First-principles data

Task: estimate the PBE result for TiWCo4 (F-43m, #216) (-3% [110] uniaxial strain).
Answer: mean atomic volume 11.9 Å³ per atom

Task: estimate the PBE result for Tb3Ni7B2 (P63/mmc, #194).
Answer: mean atomic volume 13.3 Å³ per atom

Q: What does PET-MAD-S 1.6 (machine-learned potential) give for ordered HgS0.75Te0.25 (I-42m, #121) ((001)-plane biaxial strain: -1.2%)?
A: The mean atomic volume is 28.1 Å³ per atom.

Task: estimate the SevenNet-0 (machine-learned potential) result for Ge2ZrHfO6 (Pmm2, #25).
Answer: mean atomic volume 14.2 Å³ per atom

Task: estimate the LDA result for HfCo2 (Fd-3m, #227) (P = 12 GPa).
Answer: mean atomic volume 12.0 Å³ per atom
Experimentally, HfCo2 (Fd-3m) at ambient pressure has a volume of 13.68 Å³/atom (diffraction).

Task: estimate the PBEsol result for Y2ScAlN4 (R3m, #160) (R3m ordering, 30% unlike pairs).
Answer: mean atomic volume 12.0 Å³ per atom

Q: What does PBEsol give for InGa2AlO6 (Cm) (-0.75% biaxial strain in the (010) plane)?
A: The mean atomic volume is 11.0 Å³ per atom.

Q: What does PET-OMAD-S (machine-learned potential) give for tetragonal SnF2?
A: The mean atomic volume is 17.5 Å³ per atom.
In experiments on SnF2 (P212121), the volume is 18.11 Å³/atom (diffraction).

Q: What does PBE give for BaPbTiSnO6 (P42/mmc, #131) (-1.6% [001] uniaxial strain)?
A: The mean atomic volume is 13.4 Å³ per atom.

Q: What does PBEsol give for Sr2AlBiO6 (Fm-3m, #225) (P = 6 GPa)?
A: The mean atomic volume is 12.1 Å³ per atom.

Task: estimate the SCAN result for TiMoSi2 (Pmmm, #47).
Answer: mean atomic volume 14.2 Å³ per atom

Task: estimate the SevenNet-l3i5 (machine-learned potential) result for BaPbZr2O6 (P4/mmm, #123).
Answer: mean atomic volume 15.2 Å³ per atom

Task: estimate the PBE+U result for CsSrVO4 (P212121, #19).
Answer: mean atomic volume 19.0 Å³ per atom

Q: What does PBEsol give for SnV3Ge4 (P-43m, #215)?
A: The mean atomic volume is 23.6 Å³ per atom.

Q: What does PBEsol give for ordered InP0.5Sb0.5 (P-4m2, #115)?
A: The mean atomic volume is 29.8 Å³ per atom.

Task: estimate the PBEsol result for Hf2ZrO6 (P-3m1, #164).
Answer: mean atomic volume 10.6 Å³ per atom

Task: estimate the PET-MAD-S 1.6 (machine-learned potential) result for TaSi3C4 (P3m1, #156) (+3% [11-20] uniaxial strain).
Answer: mean atomic volume 11.5 Å³ per atom

Q: What does PBEsol give for ordered Hf0.75Zr0.25O2 (P-4m2, #115) ((100)-plane biaxial strain: +1.6%)?
A: The mean atomic volume is 11.2 Å³ per atom.

Q: What does PBEsol give for CuS (Cccm, #66)?
A: The mean atomic volume is 17.4 Å³ per atom.
In the lab, CuS (P63/mmc) shows a volume of 17.01 Å³/atom (diffraction).

Task: estimate the GFN1-xTB (tight binding) result for SnSi11 (C222).
Answer: mean atomic volume 17.2 Å³ per atom

Task: estimate the SCAN result for ordered In0.5Al0.5Sb (R3m, #160).
Answer: mean atomic volume 31.9 Å³ per atom

Q: What does GFN1-xTB (tight binding) give for SnGe5 (Imm2, #44)?
A: The mean atomic volume is 25.4 Å³ per atom.

Q: What does PET-OMAD-S (machine-learned potential) give for ordered In0.5Ga0.5Sb (P3m1, #156)?
A: The mean atomic volume is 31.5 Å³ per atom.

Q: What does PBEsol give for ordered Si0.5Ge0.5O2 (Cmmm, #65)?
A: The mean atomic volume is 8.7 Å³ per atom.